Calculated properties

formula	space group	case	functional	remark	volume [Å³/atom]	observed
ordered Rb0.5Na0.5Br	No. 123	-	PBEsol	-	34.3	-
AlB2-type ZrB2	No. 191	-	PBE	-	10.2	volume 10.18 Å³/atom (diffraction)
TiSiSe	No. 129	-	PBEsol	-	15.7	-
RbLaSe2	No. 166	-	LDA	-	31.9	volume 33.60 Å³/atom (153 K, diffraction)
YScSb2	No. 123	-	PBE	-	27.7	-
ordered Sc0.5In0.5N	No. 160	under uniaxial strain of +2.25% in the [11-20] direction	PBEsol	-	14.8	-
NbRe2	No. 139	-	r2SCAN	-	15.8	-
B2 YZn	-	+2% (001) biaxial strain	SevenNet-0 (machine-learned potential)	-	23.4	unstrained YZn (Pm-3m): volume 22.90 Å³/atom (diffraction)
CdO	Fm-3m	-	MACE-MPA-0 (machine-learned potential)	-	13.6	volume 12.94 Å³/atom (diffraction)
ordered Cs0.25Li0.75F	No. 221	-	PBEsol	-	16.6	-
Rb	No. 229	6 GPa	SevenNet-0 (machine-learned potential)	-	44.7	Rb (Im-3m) at ambient pressure: volume 88.23 Å³/atom (77 K, diffraction)
fergusonite LaNbO4	No. 15	4 GPa	PET-OMAD-S (machine-learned potential)	-	13.5	LaNbO4 (C2/c) at ambient pressure: volume 13.85 Å³/atom (diffraction)
MgO	Fm-3m	at 9 GPa	PET-OMat-S+D3(BJ) (machine-learned potential)	-	8.9	MgO (Fm-3m) at ambient pressure: volume 9.34 Å³/atom (diffraction)
gamma-MoC	P-6m2	at 15 GPa	PBE	-	10.0	-
c-Si	-	-	MACE-MPA-0 (machine-learned potential)	-	20.4	volume 20.02 Å³/atom (diffraction)
AuGaO2	No. 194	-	PET-OMAD-S (machine-learned potential)	-	11.9	-
RuO2	No. 136	-3% (001) biaxial strain	GFN1-xTB (tight binding)	-	10.1	unstrained RuO2 (P42/mnm): volume 10.46 Å³/atom (diffraction)
rock-salt TiN	Fm-3m	-	PBE	-	9.6	volume 9.49 Å³/atom (diffraction)
ZnGeN2	R-3m	-	PET-MAD-S 1.6+D3(BJ) (machine-learned potential)	-	9.4	ZnGeN2 (Pna21): volume 11.40 Å³/atom (diffraction)
B1 HfN	-	+1% (001) biaxial strain	SevenNet-0 (machine-learned potential)	-	11.8	unstrained HfN (Fm-3m): volume 11.53 Å³/atom (diffraction)
zircon-type LuVO4	-	-	r2SCAN	-	12.8	volume 12.80 Å³/atom (298 K, diffraction)
zinc-blende ZnS	-	4.5 GPa	AM05	-	18.7	ZnS (F-43m) at ambient pressure: volume 19.84 Å³/atom (diffraction)
elpasolite Cs2NaBiCl6	-	-	r2SCAN	-	32.0	volume 31.87 Å³/atom (298 K, diffraction)
Li2CaGeO4	No. 121	-	MACE-MPA-0 (machine-learned potential)	-	11.4	volume 10.89 Å³/atom (diffraction)
3C-SiC	F-43m	-	PBE+D3(BJ)	-	10.2	volume 10.35 Å³/atom (diffraction)
SrI2	No. 225	-	LDA	-	39.3	SrI2 (Pbca): volume 41.45 Å³/atom (diffraction)
Ga3Ni2	No. 164	-	PBE	-	14.2	volume 13.89 Å³/atom (diffraction)
rock-salt LaAs	Fm-3m	-	LDA	-	27.9	volume 29.09 Å³/atom (diffraction)
A-La2O3	-	4 GPa	PET-OMAD-S (machine-learned potential)	doubtful: it relaxed to a cell whose proportions differ from the given one's by over 8%	15.3	La2O3 (Ia-3) at ambient pressure: volume 18.62 Å³/atom (diffraction)
wurtzite BeO	No. 186	-	MACE-MPA-0 (machine-learned potential)	-	7.1	volume 6.90 Å³/atom (diffraction)
zinc-blende CdSe	-	-	AM05	-	28.7	CdSe (P63mc): volume 28.05 Å³/atom (diffraction)
B1 SrSe	-	6 GPa	PET-OMat-S (machine-learned potential)	-	27.9	SrSe (Fm-3m) at ambient pressure: volume 30.23 Å³/atom (diffraction)